| compound | symmetry | system | functional | remark | result | experiment |
|---|---|---|---|---|---|---|
| ZrNiAl-type TbPdAl | - | (10-10) slab | r2SCAN | - | surface energy 1.4 J/m² | - |
| Nb2Sb4O11 | P-1 | - | r2SCAN | - | calculated band gap 2.8 eV | - |
| LiCaZn | C2/m | (31-1) slab | r2SCAN | - | surface energy 0.6 J/m² | - |
| HfRh2 | Cmmm | - | r2SCAN | - | energy of formation -0.9 eV per atom | - |
| Hf3GeO8 | I-42m | - | crystal optics for second-harmonic generation (r2SCAN's bands, shifted to HSE06's gap) | - | shortest phase-matched harmonic 336 nm; birefringence at 1064 nm 0.069; walk-off of the best phase-matched direction at 1064 nm 1.5 degrees | - |
| D8m V5Si3 | - | - | r2SCAN | - | volume 13 Å³ per atom | volume 13.21 Å³/atom (diffraction) |
| Tb2SnSe4 | P2/m | - | HSE06 | 4f levels left out | calculated band gap 1.6 eV | - |
| CeCu2Zn3 | P6/mmm | (11-20) slab | r2SCAN | - | surface energy 1.3 J/m² | - |
| V6MnGa | Pm-3 | - | r2SCAN | - | calculated band gap 0.0 eV | - |
| Sc4Cr2O9 | P-3c1 | temperature: 300 | r2SCAN | - | share of the heat-carrying phonons' scattering that is by four-phonon collisions at 300 K by the Boltzmann equation in r2SCAN 3.3 %; free path beyond which half of the heat is carried at 300 K by the Boltzmann equation in r2SCAN 69.6 nm | - |
| Fe8Si | C2/m | (40-1) slab | r2SCAN | - | surface energy 2.5 J/m² | - |
| Cd2OTe | I-42d | - | HSE06 | - | highest vibration at Γ, without the longitudinal shift, in HSE06 406 cm⁻¹; strength of the strongest infrared line in HSE06 1156 km/mol per formula unit; strength per volume of all the infrared lines in HSE06 22.80 km/mol per Å³; share of the strongest infrared line in the strength of all, in HSE06 53 %; frequency of the strongest infrared line in HSE06 351 cm⁻¹ | - |